Task: estimate the r²SCAN result for a (101̄0)-oriented surface of LaScPt₂Ge₂ (#164) (7.6 Å thin film) (remark: doubtful: it includes the strain energy of another functional's geometry).
Answer: specific surface energy 1.70 J/m2

Task: estimate the LDA result for a (112̄0)-oriented surface of Y₄Ag₂InGa (#166) (5.1 Å thin film).
Answer: DOS within ~0.2 eV of EF 1.046 states/eV per atom

Task: estimate the PET-OMat-S (machine-learned potential) result for Sc₂ZrN₂ (#166).
Answer: C44 14.58 GPa and Poisson's ratio (Hill) 0.331

Task: estimate the AM05 result for a neutral vacancy on the Zr sublattice (next to 2 C and 4 N) in Hf₆Zr₂CN₇ (#47) (32 atoms per supercell).
Answer: DOS within ~0.4 eV of EF 0.242 states/eV per atom

Task: estimate the HSE06 result for a (112̄0)-oriented surface of TaNbN (#164) (9.3 Å thin film).
Answer: DOS within ~0.2 eV of EF 0.381 states/eV per atom

Q: What does PBEsol give for MgHg₂S₃ (#44)?
A: The computed largest energy gap near the Fermi level is 0.536 eV and the computed ε(lowest unoccupied) − ε(highest occupied) is 0.536 eV.

Q: What does HSE12 give for Fe₁₀Si (#12)?
A: The computed energy gap is 0.00 eV.

Task: estimate the HSE12s result for a (101̄0)-oriented surface of CaHfN₂ (#166) (9.4 Å thin film) (remark: doubtful).
Answer: workfunction 3.97 eV

Task: estimate the vdW-DF3-opt2 result for a (112̄0)-oriented surface of ScNbC₂ (#194) (8.0 Å thin film).
Answer: workfunction 3.95 eV

Task: estimate the PBEsol result for a (010)-oriented surface of PbCd₂ZnSe₄ (#8) (10.6 Å thin film).
Answer: CBM depth below vacuum 4.01 eV

In the lab, TiO2 (Pbcn) shows a band gap of 3.18 eV (powder, nanostructure, valence-loss EELS and UV-VIS diffuse reflectance).
Task: estimate the HSE06 result for Co substituting for Ti in TiO2-II (Pbcn) (1 in 8).
Answer: computed largest energy gap near the Fermi level 1.845 eV, computed ε(lowest unoccupied) − ε(highest occupied) 1.845 eV, net magnetic moment of the simulation cell (spin only) 5 Bohr magnetons and maximum spin magnetic moment on a single atom 3.292 Bohr magnetons

Task: estimate the PBEsol result for a thin film exposing the (001) face of CrIr₂ (~8 Å slab cut parallel to {0001} of the hexagonal parent structure, with Co occupying the outermost Ir sites) (remark: doubtful).
Answer: workfunction 4.73 eV